Calculated properties

We ran GGA-PBEsol on the (10-10) surface of FeCo5 in P-62m (14.8 Å film) and found that its surface energy σ is 2.85 J m⁻².
We ran vdW-DF3-opt2 on the (11-20) face of ordered Cd0.8Zn0.2Se0.2Te0.8 in R3m, No. 160 (film thickness 8.9 Å) (remark: doubtful: it includes the strain energy of another functional's geometry) and found that its surface energy σ is 0.33 J m⁻².
We ran GGA-PBEsol on the (100) face of ordered Ta3W0.5Mo0.5 in I4/mmm, No. 139 (film thickness 9.1 Å) and found that its surface energy σ is 2.77 J m⁻².
We ran HSE on KAlTi2O6 in C2/c and found that its minimum interatomic distance is 1.748 Å.
When the (100) face of NbTiO4 in Pmma, No. 51 (film thickness 5.8 Å) is calculated with GGA-PBEsol, the surface energy σ is 0.23 J m⁻².
When WTi2CaO8 in C2/m, No. 12 is calculated with MGGAC, the theoretical band gap is 2.69 eV.
We ran MACE-MPA-0+D3(BJ) (machine-learned potential) on a sheet of Sn2PtS6 in C2/m (1 layer) and found that its cleaving energy is 0.47 J m⁻².
When the (100) face of Nb2Ta9 in C2/m, No. 12 (film thickness 7.7 Å) is calculated with r2SCAN+SOC, the density of electronic states g(E) within roughly 0.2 eV on either side of the Fermi level is 1.190 states/eV per atom.
We ran r²SCAN on Se substituting for P (site 4 of 4) in Zr7P4 in P-1 (1 in 16) and found that its cell parameter a is 3.630 Å, its lattice constant b is 8.142 Å, its lattice constant c is 14.83 Å, its average nearest-neighbor distance at the 8-coordinate dopant site is 2.799 Å and its relative variation of the volume per atom is 0.352 %.
When the (100) face of Pt5Rh5Nb2 in C2/m, No. 12 (film thickness 10.4 Å) is calculated with GGA-PBEsol, the work function φ is 4.69 eV.
We ran GGA-PBEsol on a (110) film of MoPtPd (about 11 Å thick (on the ordered crystal's own axes), with Au for the outermost Pd) and found that its mean nearest-neighbour (NN) spacing is 2.655 Å, its out-of-plane distance between the outermost atoms is 9.482 Å and its d_NN between a substituted site and the rest of the film is 2.742 Å.
We ran LDA on CuAl2-type CuIn2 (remark: doubtful: it includes the strain energy of another functional's geometry) and found that its ΔH_f is -0.01 eV atom⁻¹.
When the Mn_{Ti} defect in IrTiSc in P31m, No. 157 (on 1 of 9 sublattice sites) is calculated with BEEF-vdW, the density of electronic states g(E) within roughly 0.4 eV on either side of the Fermi level is 1.066 states/eV per atom, the spin polarization around the Fermi energy is -3.00 %, the total spin magnetic moment of the cell is 1.964 Bohr magnetons and the highest spin magnetic moment among all atomic sites is 3.359 Bohr magnetons.
We ran PET-OMat-S (machine-learned potential) on the Rh_{Ir} defect in alpha-lithium iridate (on 1 of 6 sublattice sites) and found that its substitution energy is -0.55 eV.
We ran r2SCAN+rVV10 on cesium sodium iron chloride double perovskite in Fm-3m, No. 225 and found that its highest spin magnetic moment among all atomic sites is 4.073 Bohr magnetons. When Cs2NaFeCl6 (Fm-3m) is measured, the ordered moment is 3.4 μB (for Fe, 1.5 K, neutron powder diffraction).
We ran r²SCAN on the Se_{Mg} defect in magnesium nitride in Ia-3, No. 206 (on 1 of 24 sublattice sites) and found that its substitution energy is 4.68 eV.